Compound; Space group; System; Method; Remark; Result; experimental value
SnSiO4; Cmmm; F substituting for O (3-fold site), 1 in 16; SevenNet-l3i5 (machine-learned potential); -; substitutional energy 0.52 eV; -
h-Al₂Ti; -; -; EAM (force field); -; average volume per atom 16.6 Å3/atom; volume 16.09 Å³/atom (diffraction)
Al₂Ba₃Si₂; Immm, no. 71; (010) surface, slab thickness = 10.2 Å; vdW-DF-cx; doubtful: it includes the strain energy of another functional's geometry; surface formation energy 1.00 J/m^2; -
Li2AgP; P63/mmc; (0001) surface, 15.2 Å film; DFT-PBEsol; -; calculated electronic band gap 0.00 eV; -
BiNaTe₂; R3̄m, no. 166; (112̄0) surface, slab thickness = 6.8 Å; HSE06@PBE; -; calculated electronic band gap 0.93 eV; -
CoMnNa₂As₂; P4̄m2, no. 115; neutral vacancy on the Na sublattice, supercell size: 24 atoms, reference: pure elements; PET-OMat-S (machine-learned potential); -; ΔEf 0.66 eV; -
TiN (titanium nitride); -; (001) surface, slab thickness = 16.8 Å; RPBE; doubtful: it includes the strain energy of another functional's geometry; surface formation energy 0.86 J/m^2; -
ordered Ga₀.₅Al₀.₅N; R3̄m, no. 166; -; DFT-PBEsol; -; "unit-cell parameter a 2.924 angstrom; c-axis lattice parameter 28.68 angstrom"; -
ordered Hg₀.₅Zn₀.₅Te; P3m1, no. 156; neutral Te on the Hg site, supercell size: 36 atoms, reference: pure elements; DFT-PBEsol; -; ΔEf 1.66 eV; -
ordered InP₀.₅Sb₀.₅; P3m1, no. 156; (112̄0) surface, slab thickness = 6.7 Å; DFT-HSE06; -; E_vac − E_VBM 5.40 eV; -
ordered W₀.₈Mo₀.₂; C2/m, no. 12; (110) surface, slab thickness = 4.2 Å; DFT-PBE; -; surface formation energy 3.30 J/m^2; -
ReWO₆; P4/mmm, no. 123; -; DFT-PBE; -; electronic density of states near the Fermi level (within about 0.4 eV) 0.167 states/eV per atom; -
ZnIn2; I4/mcm; (101) surface, 6.6 Å film; DFT-PBE; -; work function φ 4.05 eV; -
Bi₃SbTe₃Se₃; -; 2D form; SevenNet-l3i5 (machine-learned potential); -; enthalpy of mixing from the two-dimensional end members Bi₃SbTe₆ and Bi₃SbSe₆ of the same structure type 11.02 meV/atom; -
CaCu5-type Pt₅Sr; -; -; DFT-PBE; -; electronic density of states near the Fermi level (within about 0.4 eV) 0.713 states/eV per atom; -
ordered Mg₀.₅Zn₀.₅S₀.₅Se₀.₅; P3m1, no. 156; S-site Sb (next to 4 Zn), substituted fraction x = 1/12; DFT-PBE; -; substitutional energy 2.66 eV; -
ordered Ge₀.₇₅Si₀.₂₅; Cm, no. 8; neutral vacancy on the Ge sublattice (site 3 of 9), 36-atom supercell, Ge-rich conditions; DFT-PBE; -; ΔEf 2.86 eV; -
Ti₅S₈; C2/m, no. 12; S-site Cl (site 2 of 3), substituted fraction x = 1/16; DFT-r2SCAN; -; electronic density of states near the Fermi level (within about 0.4 eV) 0.584 states/eV per atom; -
ordered CdS₀.₈Se₀.₂; Imm2, no. 44; (100) surface, slab thickness = 4.2 Å; DFT-r2SCAN; -; "average nearest-neighbour interatomic distance 2.478 angstrom; z_max − z_min of the slab's atomic positions 3.014 angstrom; shortest interatomic contact 2.464 angstrom"; -
lonsdaleite (carbon); P6₃/mmc, no. 194; neutral F interstitial, 72-atom supercell; r2SCAN+rVV10; doubtful: the moment doesn't fit the electron count, so bands are partly filled on this k-mesh; "total spin magnetic moment of the cell 0.856 μB; maximum spin magnetic moment on a single atom 0.107 μB"; -
WMo; C2/m; (100) surface, 4.4 Å film; vdW-DF-cx; doubtful: it includes the strain energy of another functional's geometry; surface formation energy 3.50 J/m^2; -
Zn₂BeS₂Se; Imm2, no. 44; (010) surface, slab thickness = 11.1 Å; DFT-PBEsol; -; calculated min. direct gap 2.592 eV; -
Re2Ni4GaAl; C2/m; -; PET-OMat-S (machine-learned potential); without LO-TO splitting; maximum zone-center phonon frequency (no LO-TO splitting) 333 cm⁻¹; -
SnZnAsSb; R3m, no. 160; (112̄0) surface, slab thickness = 4.3 Å; DFT-PBEsol; -; E_vac − E_VBM 4.89 eV; -
NiCo₂; P3̄m1, no. 164; -; DFT-PBEsol; -; average volume per atom 10.4 Å3/atom; -
In₃P₂Sb; I4̄m2, no. 119; (100) surface, slab thickness = 6.5 Å; HSE06+D3(BJ); -; calculated min. direct gap 1.340 eV; -
Zn₂CdS₃; R3, no. 146; S-site Cl (site 4 of 4), substituted fraction x = 1/12; PET-OMat-S (machine-learned potential); -; substitutional energy 0.60 eV; -
Pt2Ga3; P-3m1; (0001) surface, 15.6 Å film; DFT-PBEsol; -; electronic density of states near the Fermi level (within about 0.2 eV) 0.213 states/eV per atom; -
A7 antimony; -; (112̄0) surface, slab thickness = 4.4 Å; PET-OMAD-S (machine-learned potential); -; surface formation energy 0.31 J/m^2; -
AlGaNP; Pmm2, no. 25; -; r2SCAN+D3(BJ); -; electronic density of states near the Fermi level (within about 0.4 eV) 0.031 states/eV per atom; -
Sr2HfTiO6; I4/m; (100) surface, 8.4 Å film; DFT-PBEsol; -; E_vac − E_VBM 6.16 eV; -
TaNbN2; P-6m2; (11-20) surface, 8.8 Å film; DFT-r2SCAN; -; electronic density of states near the Fermi level (within about 0.2 eV) 0.492 states/eV per atom; -